Calculated properties

compound & symmetry & system & experiment & functional & remark & result \\
\hline
KF2 & R-3m & - & - & GGA-PBEsol & - & density 2.050 g/cm³; mean distance to the nearest neighbour 2.090 Å; lattice constant a 4.304 Å; lattice constant c 23.36 Å; mean distance from the K site to its 5 nearest neighbours 2.633 Å \\
ordered PbCdS$_{1.5}$Te$_{0.5}$ & Pm, #6 & +1.5% uniaxial strain along [010] & - & SevenNet-0 (machine-learned potential) & - & energy relative to the unstrained cell 0.428 meV/atom; uniaxial stress, positive in tension 0.283 GPa \\
Mo$_5$Pt$_3$ & Cmmm, #65 & - & - & r²SCAN+SOC & - & density of states within about 0.2 eV of the Fermi level 0.693 states/eV per atom \\
Co$_2$Yb & Fd$\bar{3}$m, #227 & +2% biaxial strain in the (001) plane & - & SevenNet-0 (machine-learned potential) & without LO-TO splitting & highest zone-center phonon 206 cm-1 \\
Ca6Te2S3Se & C2 & on the lattice of Sr6Te2S3Se & - & HSE & - & calculated smallest direct gap 3.256 eV \\
BaGa$_2$GeMn & P4/mmm, #123 & -1.2% biaxial strain in the (100) plane & - & GGA-PBEsol & without LO-TO splitting & highest zone-center phonon 375 cm-1 \\
Al$_3$Cu & C2/m, #12 & - & - & r²SCAN & - & density 4.084 g/cm³; mean distance to the nearest neighbour 2.661 Å; lattice constant a 8.994 Å; lattice constant b 2.797 Å; lattice constant c 4.759 Å; β of the conventional cell 101.0 ° \\
Br$_6$NbV & I4/mmm, #139 & - & - & GGA-PBEsol & doubtful & largest spin moment on one atom 2.220 μB \\
In$_8$PbSn & C2/m, #12 & - & - & SG4 & - & density of states within about 0.4 eV of the Fermi level 0.459 states/eV per atom; energy of mixing from In4Sn and In4Pb in the C2/m structure 1.092 meV/atom \\
AgPd$_2$Zn & P$\bar{1}$, #2 & - & - & r²SCAN & - & calculated band gap 0.00 eV \\
sphalerite-type CdSe & - & -1.6% uniaxial strain along [111] & unstrained CdSe (P63mc): volume = 28.05 Å³/atom (diffraction) & WC & - & volume 27.9 Å³/atom \\
AgCuHgSe$_2$SnTe$_2$ & C2, #5 & - & - & SOGGA & - & formation energy -0.13 eV/atom \\
RuGa2 & Fddd & +2% biaxial strain in the (100) plane, other dimensions held & - & HSE & - & calculated smallest direct gap 1.454 eV; energy relative to the unstrained cell 15.04 meV/atom; mean in-plane stress, positive in tension 8.220 GPa \\
Au$_7$Sn & Fm$\bar{3}$m, #225 & on the lattice of Pt7Sn & - & r²SCAN & - & density of states within about 0.2 eV of the Fermi level 0.278 states/eV per atom \\
SnSe2 & R-3m & - & - & rev-vdW-DF2 & without LO-TO splitting & highest zone-center phonon 232 cm-1 \\
LaMn$_2$Si$_2$ & I4/mmm, #139 & - & - & r²SCAN & doubtful; without LO-TO splitting & highest zone-center phonon 355 cm-1 \\